Calculated properties

According to rVV10, C11H17NO3 (space group P1) (+1.5% uniaxial strain along [001]) has a cell length a of 5.709 Å, a b of 6.405 Å, a cell length c of 8.459 Å, a ρ of 1.316 g/cc, a mean NN distance of 1.164 Å and a minimum distance from H to its nearest neighbors of 1.080 Å. At the DFT-r2SCAN level, TaWN$_{2}$ (space group Imm2) shows a cell length a of 2.905 Å, a b of 11.50 Å, a cell length c of 5.012 Å, a ρ of 15.59 g/cc and a mean NN distance of 2.203 Å. At the DFT-HSE06 level, Ag$_{2}$VPO$_{6}$ (space group C2/m) shows a cell length a of 12.60 Å, a b of 6.258 Å, a cell length c of 6.394 Å, a ρ of 5.186 g/cc, a mean NN distance of 1.704 Å and a lattice parameter β (conventional cell) of 88.81 °. Measurements on Ag2VPO6 (C2/m) find a = 12.431, b = 6.298, c = 6.3 Å (single crystal, single-crystal X-ray diffraction, on the paper's own axes). At the DFT-r2SCAN level, hexagonal WSi2 (space group P6222) (+1.6% uniaxial strain along [1-100]) shows a cell length a of 4.635 Å, a cell length c of 6.579 Å, a ρ of 9.853 g/cc, a mean NN distance of 2.556 Å, a minimum distance from W to its nearest neighbors of 2.569 Å and a longest W bond length in the first coordination shell of 2.717 Å. Experimentally, unstrained WSi2 (CrSi2 type (C40), P6222) has a density of 10.12 g/cm³ (X-ray density). Experimentally, unstrained WSi2 (CrSi2 type, hexagonal, P6222) has a = 4.614, c = 6.414 Å (300 K). At the DFT-r2SCAN level, ScNiAl$_{2}$ (space group Cmcm) shows a cell length a of 3.986 Å, a b of 9.515 Å, a cell length c of 6.653 Å, a ρ of 4.149 g/cc, a mean NN distance of 2.467 Å and a minimum distance from Ni to its nearest neighbors of 2.413 Å. At the DFT-PBEsol level, LuAu$_{3}$As$_{2}$ (space group C2/m) shows a cell length a of 15.62 Å, a b of 4.250 Å, a cell length c of 7.450 Å, a ρ of 12.90 g/cc, a mean NN distance of 2.595 Å and a lattice parameter β (conventional cell) of 107.7 °. At the DFT-PBEsol level, MnCo$_{2}$Sn (space group Fm$\bar{3}$m) shows a cell length a of 5.901 Å, a ρ of 9.425 g/cc, a mean NN distance of 2.555 Å, a minimum distance from Co to its nearest neighbors of 2.555 Å and a longest Co bond length in the first coordination shell of 2.555 Å. Experiment gives it a = 5.984 Å. At the DFT-r2SCAN level, RePd$_{6}$Au$_{2}$ (space group C2/m) (biaxial ε$_{∥}$ = +0.5%, (010) plane) shows a cell length a of 8.879 Å, a b of 3.933 Å, a cell length c of 8.388 Å, a ρ of 14.60 g/cc, a mean NN distance of 2.730 Å and a minimum distance from Pd to its nearest neighbors of 2.718 Å.